| formula | symmetry | case | method | result | measured |
|---|---|---|---|---|---|
| Mn4Si7 | P-4c2, tetragonal | - | LAK | calculated min. direct gap 1.126 eV | Mn4Si7 (P-4c2): smallest direct gap 0.9 eV (film, optical absorption) |
| PbGe3Se2Te2 | Fmm2, orthorhombic | - | HISS | calculated min. direct gap 0.735 eV; directional harmonic mean hole mass ⟨1/m_h*⟩⁻¹ 0.141 m0 | - |
| SiO2 | P6322 | - | r²SCAN+rVV10 | calculated min. direct gap 6.124 eV | SiO2 (P42/mnm): optical gap 8.75 eV (single crystal, 290 K, optical absorption threshold) |
| Ga2Al2NP3 | P3m1, trigonal | - | HSE12s | calculated min. direct gap 0.910 eV | - |
| Mg3TeSe2 | Immm | +1% biaxial strain in the (010) plane | hybrid DFT (HSE06) | calculated min. direct gap 1.492 eV; directional harmonic mean hole mass ⟨1/m_h*⟩⁻¹ 0.487 m0; strain energy per atom 1.622 meV/atom; half-trace of the in-plane stress tensor (compression negative) 1.191 GPa | - |
| Cu2CdGeS2Te2 | Fmm2 | +1.5% uniaxial strain along [001] | hybrid DFT (HSE06) | calculated min. direct gap 0.829 eV | - |
| Cs2UO4 | I4/mmm | - | hybrid DFT (HSE06) | calculated min. direct gap 3.897 eV | - |
| CsAgCdSe2 | I-4m2, tetragonal | - | GW (G0W0 from r²SCAN) | calculated min. direct gap 1.910 eV; median of the optical transition energies 6.368 eV | - |